According to MACE-MPA-0 (machine-learned potential), monoclinic Co$_{2}$NiTi$_{3}$ (C2/c, #15) ([001] axis strained uniaxially by -2.25%) has an E$_{strain}$ of 3.825 meV per atom and an applied uniaxial stress (σ > 0 for tension) of -3.994 GPa. At the PET-OMat-S (machine-learned potential) level, rhombohedral Cu$_{2}$PdZn$_{2}$ (R$\bar{3}$m, #166) shows an elastic constant C$_{44}$ of 32.03 GPa, a ν$_{H}$ of 0.385, a polycrystalline longitudinal sound velocity of 4.296 km s⁻¹, a transverse acoustic velocity v$_{T}$ in polycrystalline form of 1.857 km s⁻¹ and a Debye characteristic temperature from elastic data of 262.7 K. At the DFT (PBEsol) level, Sr2SnTe3 (P-3m1) (on the lattice of Ca2SnTe3) shows a polycrystalline shear modulus in the Voigt-Reuss-Hill approximation of 26.40 GPa, a Hill Young's modulus E$_{H}$ of 68.65 GPa, an elastic constant C$_{11}$ of 90.15 GPa, an elastic constant C$_{12}$ of 29.41 GPa and an elastic constant C$_{13}$ of 49.93 GPa. At the mBEEF level, tetragonal Cr$_{2}$Mo$_{3}$ (P4/mmm, #123) shows a mean density of states in a window of roughly ±0.2 eV centred on E$_{F}$ of 0.489 states/eV per atom. According to MACE-MPA-0 (machine-learned potential), orthorhombic Ag$_{2}$K$_{2}$S$_{4}$Ti (C222, #21) (C222-ordered, unlike-pair fraction 100%) has a V/N of 26.4 A^3/atom. According to hybrid DFT (HSE06), Pt2NiCu3 (C2/m) has a formation enthalpy of -0.14 eV atom⁻¹. At the DFT (r2SCAN) level, orthorhombic GeHg$_{3}$S$_{2}$Se$_{2}$ (Cmmm, #65) shows a reflectance R at λ = 589 nm of 40.73 %, a real part of the complex refractive index at 589 nm of 3.416, a real part of the complex refractive index at 193 nm of 1.040 and an imaginary part of the refractive index at 193 nm of 1.693. At the HISS+SOC level, orthorhombic InV$_{5}$ (Cmmm, #65) shows a mean density of states in a window of roughly ±0.2 eV centred on E$_{F}$ of 0.469 states/eV per atom. According to hybrid DFT (HSE06), tetragonal ordered LaAs$_{0.5}$Sb$_{0.5}$ (P4/mmm, #123) (remark: doubtful: it includes the strain energy of another functional's geometry) has an E − E(R$\bar{3}$m ordering) of 32.80 meV per atom. According to DFT (r2SCAN), tetragonal GaRu$_{2}$Zn (I4/mmm, #139) has a mean density of states in a window of roughly ±0.4 eV centred on E$_{F}$ of 0.900 states/eV per atom. According to DFT (LDA), Rh3CuAl2 (P3m1) has a V/N of 13.1 A^3/atom. According to DFT (PBEsol), tetragonal AuCr$_{2}$Ni (P4/mmm, #123) ([110] axis strained uniaxially by +2.4%) has a computed electronic band gap of 0.00 eV. According to MACE-MPA-0 (machine-learned potential), hexagonal Bi$_{2}$CaIn$_{2}$ (P6$_{3}$/mmc, #194) has a formation enthalpy of -0.30 eV atom⁻¹. At the DFT (PBEsol) level, ZrIrCuIn (F-43m) shows an elastic constant C$_{44}$ of 73.93 GPa, a ν$_{H}$ of 0.386, a polycrystalline longitudinal sound velocity of 4.432 km s⁻¹, a transverse acoustic velocity v$_{T}$ in polycrystalline form of 1.911 km s⁻¹ and a Debye characteristic temperature from elastic data of 251.8 K. At the DFT (PBEsol) level, Mo2TiSiC4 (P3m1) shows a formation enthalpy of 0.19 eV atom⁻¹. At the WC level, cubic NiO$_{6}$Sr$_{2}$Ta (Fm$\bar{3}$m, #225) shows a net magnetic moment μ of 0.10 μB/atom. At the BEEF-vdW level, tetragonal FFe$_{3}$O$_{8}$Pb$_{4}$ (P4/mmm, #123) (P = 3 GPa) shows a computed electronic band gap of 0.00 eV. According to DFT (r2SCAN), orthorhombic Nb$_{2}$Ni (Fmmm, #69) has a transverse acoustic velocity v$_{T}$ in polycrystalline form of 2.700 km s⁻¹ and a Debye characteristic temperature from elastic data of 363.3 K. According to optB88-vdW, trigonal CI$_{2}$Sc$_{2}$ (P$\bar{3}$m1, #164) ((0001) biaxial strain, ε = -1%) has a computed electronic band gap of 0.00 eV. At the MACE-MPA-0 (machine-learned potential) level, tetragonal La$_{2}$Pd$_{3}$Sb$_{4}$Zn (P$\bar{4}$m2, #115) (remark: without LO-TO splitting) shows a highest-frequency Γ mode without LO–TO splitting of 196 1/cm. At the EAM (force field) level, orthorhombic Co$_{6}$TaW (Pmm2, #25) ((001) biaxial strain, ε = -1%) shows an E$_{strain}$ of 2.074 meV per atom and an average in-plane stress (σ$_{xx}$ + σ$_{yy}$)/2 (tensile > 0) of -2.767 GPa. According to BEEF-vdW, hexagonal Co$_{3}$SiU$_{2}$ (P6$_{3}$/mmc, #194) ((0001) biaxial strain, ε = +2.4%) has a mean density of states in a window of roughly ±0.4 eV centred on E$_{F}$ of 1.469 states/eV per atom, a spin polarization ratio near the Fermi energy of 25.86 % and a largest on-site spin moment of 1.065 μ_B. According to sX-LDA, monoclinic K$_{3}$SiTe$_{3}$ (C2/m, #12) has a computed E$_{g}$^dir of 2.382 eV. According to optPBE-vdW, trigonal Al$_{4}$As$_{3}$In$_{2}$P$_{3}$ (P3m1, #156) ((0001) biaxial strain, ε = -0.75%) has a directionally averaged hole effective mass (harmonic mean) of 0.260 mₑ. At the DFT (r2SCAN) level, ScIn2Se4 (Imma) (on the lattice of ScIn2S4) shows an average distance from each atom to its closest neighbor of 2.555 Å and a ⟨d⟩ from the Se site to its 4 NNs of 2.618 Å. According to BEEF-vdW, Fe3Ir (P4/mmm) has a polycrystalline longitudinal sound velocity of 5.242 km s⁻¹, a transverse acoustic velocity v$_{T}$ in polycrystalline form of 2.823 km s⁻¹ and a Debye characteristic temperature from elastic data of 399.6 K. At the SevenNet-0 (machine-learned potential) level, orthorhombic Al$_{2}$FeV (Cccm, #66) (remark: doubtful: it relaxed to a cell whose proportions differ from the given one's by over 8%) shows a V/N of 13.4 A^3/atom. According to PET-MAD-S 1.6 (machine-learned potential), trigonal GePb$_{6}$Si$_{5}$ (P3m1, #156) has a wavenumber of the lowest-lying optical phonon at the Brillouin zone centre (negative if imaginary) of 16.76 1/cm. According to DFT (PBEsol), trigonal Ga$_{2}$Mn$_{2}$Si (P$\bar{3}$m1, #164) ((11$\bar{2}$0)-layered antiferromagnetic order) has a ρ of 6.663 g/cc and an average distance from each atom to its closest neighbor of 2.403 Å. At the PET-OMAD-S (machine-learned potential) level, orthorhombic AsB$_{7}$N$_{3}$P$_{3}$ (Imm2, #44) shows a bulk elastic modulus of 215 GPa. In the lab, unstrained Ca3GeO (Pm-3m) shows a volume of 21.14 Å³/atom (diffraction). According to MACE-MPA-0 (machine-learned potential), orthorhombic Ca$_{3}$GeO (Imma, #74) ([010] axis strained uniaxially by +1.5%) has a V/N of 21.9 A^3/atom. According to DFT (PBEsol), Ge2N2O (Imm2) (-1% biaxial strain in the (100) plane) has a m$_{e}$* of 0.33 mₑ.